Crystal; Symmetry; Case; Functional; Remark; Result; experiment
Sr2ZrGeO6; Fm-3m; -; r²SCAN0; -; "computed largest gap near E_F 7.097 eV; computed energy separation between the highest filled and lowest empty states 7.097 eV"; -
CsAlTe3; P21/c; Rb substituting for Cs, 1 in 8; DFT-HSE06; -; "computed largest gap near E_F 2.220 eV; computed energy separation between the highest filled and lowest empty states 2.220 eV"; -
HfGe4SiN8; R3m; P_N center (next to 1 Si), sublattice concentration 1/32; DFT-HSE06; -; "computed largest gap near E_F 1.448 eV; computed energy separation between the highest filled and lowest empty states 1.448 eV"; -
MgSiO3 (magnesium metasilicate); Imm2; -; DFT-HSE06; -; "computed largest gap near E_F 6.631 eV; computed energy separation between the highest filled and lowest empty states 6.631 eV"; MgSiO3 (enstatite, Pbca): band gap = 8.8 eV (300 K, normal-incidence specular reflectance)
HfTi2GeO8; Pmm2; F_O center (site 6 of 8), sublattice concentration 1/32; DFT-HSE06; -; "computed largest gap near E_F 3.719 eV; computed energy separation between the highest filled and lowest empty states 0.000 eV"; -
silicon-III; -; -; DFT-HSE06; -; "computed largest gap near E_F 0.260 eV; computed energy separation between the highest filled and lowest empty states 0.260 eV"; band gap = 0.03 eV (far-infrared transmission)
ordered Ge0.25Si0.75; Pmm2; -; r²SCAN+rVV10; -; "computed largest gap near E_F 0.367 eV; computed energy separation between the highest filled and lowest empty states 0.367 eV"; -
LaCrS3; Pnma; -; DFT-HSE06; -; "computed largest gap near E_F 0.728 eV; computed energy separation between the highest filled and lowest empty states 0.728 eV; maximum spin magnetic moment on a single atom 3.068 Bohr magnetons"; -
Mn2CoO6; -; 2D form; HISS; -; "computed largest gap near E_F 3.910 eV; computed energy separation between the highest filled and lowest empty states 3.910 eV; maximum spin magnetic moment on a single atom 2.795 Bohr magnetons"; -
LaAgMo2O8 (silver lanthanum molybdate); I-4; W_Mo center (site 1 of 2), doped with 25% tungsten; SCAN+rVV10; -; "computed largest gap near E_F 3.043 eV; computed energy separation between the highest filled and lowest empty states 3.043 eV"; -
In2GaN3; Cc; neutral N vacancy (site 2 of 3), 36-atom cell; DFT-r2SCAN; -; "computed largest gap near E_F 1.454 eV; computed energy separation between the highest filled and lowest empty states 0.000 eV"; -
CaP2O4H4; C2/c; -; r²SCANh; -; "computed largest gap near E_F 6.906 eV; computed energy separation between the highest filled and lowest empty states 6.906 eV"; -
AgTlI2; I4/mcm; -; DFT-r2SCAN; -; "computed largest gap near E_F 1.917 eV; computed energy separation between the highest filled and lowest empty states 1.917 eV"; -
Gd2Sn2O7 (gadolinium stannate); Fd-3m; Si_Sn center, sublattice concentration 1/8; DD-RSH-CAM; -; "computed largest gap near E_F 5.617 eV; computed energy separation between the highest filled and lowest empty states 5.617 eV; M_tot per cell 56 Bohr magnetons; maximum spin magnetic moment on a single atom 6.979 Bohr magnetons"; undoped Gd2Sn2O7 (Fd-3m): band gap = 4.9 eV (experimental value quoted from Pei et al.)
AgGaSeTe; I212121; As substituting for Te, 1 in 8; DFT-HSE06; -; "computed largest gap near E_F 1.119 eV; computed energy separation between the highest filled and lowest empty states 0.000 eV"; -
Tl2PbHfSe4; C2/c; Pb_Tl^{0} center, supercell size: 32 atoms; revM06; doubtful: a hybrid seldom loses a moment, so this one has probably kept a false state from its start; "computed largest gap near E_F 1.365 eV; computed energy separation between the highest filled and lowest empty states 0.000 eV; M_tot per cell 0.000 Bohr magnetons; maximum spin magnetic moment on a single atom 0.000 Bohr magnetons"; -